{"formula": "ordered Ga0.5Al0.5Se", "sg": "No. 140", "case": "+1% (001) biaxial strain", "xc": "SCAN+rVV10", "cell volume per atom [Å3/atom]": 23.7}
{"formula": "Ag6Co", "sg": "No. 148", "xc": "MACE-MPA-0 (machine-learned potential)", "compression modulus [GPa]": 90}
{"formula": "Sc4S3", "sg": "No. 65", "case": "-1.5% (001) biaxial strain", "xc": "r²SCAN", "cell volume per atom [Å3/atom]": 18.9}
{"formula": "Zr6CrSb2", "sg": "No. 189", "xc": "GGA-PBEsol", "cell volume per atom [Å3/atom]": 20.8}
{"formula": "YLuCl2Br4", "sg": "No. 5", "case": "+0.75% (001) biaxial strain", "xc": "PET-MAD-S 1.6+D3(BJ) (machine-learned potential)", "cell volume per atom [Å3/atom]": 33.4}
{"formula": "CuAs2O6", "sg": "No. 2", "case": "-2.4% strain applied along the [010] axis", "xc": "CAM-B3LYP", "magnetic moment [μB per atom]": 0.11}
{"formula": "Cu5Au5Sn2", "sg": "No. 3", "case": "pressurized to 2.5 GPa", "xc": "r²SCAN", "longest Sn bond length in the first coordination shell [angstrom]": 2.949, "volumetric strain [%]": -1.806}
{"formula": "V3Fe2", "sg": "No. 12", "xc": "MACE-MPA-0 (machine-learned potential)", "Debye temperature from elastic wave velocities [K]": 447.4}
{"formula": "Na2TaBiO6", "sg": "No. 146", "xc": "GGA-PBEsol", "conduction-band effective mass [m₀]": 0.50}
{"formula": "Pb4HgSTe4", "sg": "No. 107", "xc": "r2SCAN+rVV10", "cell volume per atom [Å3/atom]": 31.5}
{"formula": "Na2CN2", "sg": "C2/m", "xc": "HSE", "conduction-band effective mass [m₀]": 0.65}
{"formula": "Ir4AgCu", "sg": "No. 38", "case": "-1.2% strain applied along the [010] axis", "xc": "vdW-DF2", "calculated E_g [eV]": 0.00}
{"formula": "MoCrPt6", "sg": "P4/mmm", "xc": "r²SCAN", "average DOS within approximately ±0.2 eV of the Fermi level [states/eV per atom]": 0.774, "spin polarization around the Fermi energy [%]": 48.31, "maximum atom-resolved spin moment [Bohr magnetons]": 3.543}
{"formula": "CO2", "sg": "Pbcn", "xc": "HSE06+D3", "calculated E_g [eV]": 8.35}
{"formula": "Ruddlesden-Popper Ba2SnO4", "sg": "I4/mmm", "case": "+2% uniaxial strain along [110]", "xc": "GGA-PBEsol", "cell volume per atom [Å3/atom]": 16.4, "observed": "unstrained Ba2SnO4 (I4/mmm): volume 16.17 Å³/atom (diffraction)"}
{"formula": "Mg5HgSSe5", "sg": "No. 146", "xc": "B3LYP", "calculated E_g [eV]": 3.18}
{"formula": "chalcopyrite CuGaTe2", "case": "+3% strain applied along the [100] axis", "xc": "optB88-vdW", "calculated E_g [eV]": 0.29, "observed": "unstrained CuGaTe2 (chalcopyrite, I-42d): band gap 1.23 eV"}
{"formula": "HgIn4P4Te", "sg": "No. 160", "xc": "r²SCAN", "cell volume per atom [Å3/atom]": 27.4}
{"formula": "WPd7", "sg": "No. 139", "case": "pressurized to 4.5 GPa", "xc": "TM", "average DOS within approximately ±0.2 eV of the Fermi level [states/eV per atom]": 0.728}
{"formula": "body-centered cubic SF6", "case": "pressurized to 6 GPa", "xc": "r2SCAN+D3(BJ)", "remark": "doubtful: the pseudopotential, basis or grid may have caused an error", "cell volume per atom [Å3/atom]": 11.1, "observed": "SF6 (C2/m) at ambient pressure: volume 12.64 Å³/atom (diffraction)"}
{"formula": "Y4Ru4Ga", "sg": "C2/m", "xc": "r²SCAN", "compression modulus [GPa]": 99}
{"formula": "NiMoSb2", "sg": "P63/mmc", "xc": "SCAN", "remark": "doubtful: it includes the strain energy of another functional's geometry", "ΔE_f [eV per atom]": -0.02}
{"formula": "Ag3CoCu6Al2", "sg": "No. 8", "case": "at the lattice parameters of Ru3CoCu6Al2", "xc": "GGA-PBEsol", "magnetic moment [μB per atom]": 0.12}
{"formula": "C18H14N2O2Se2", "sg": "No. 14", "xc": "rVV10", "conduction-band effective mass [m₀]": 6.54}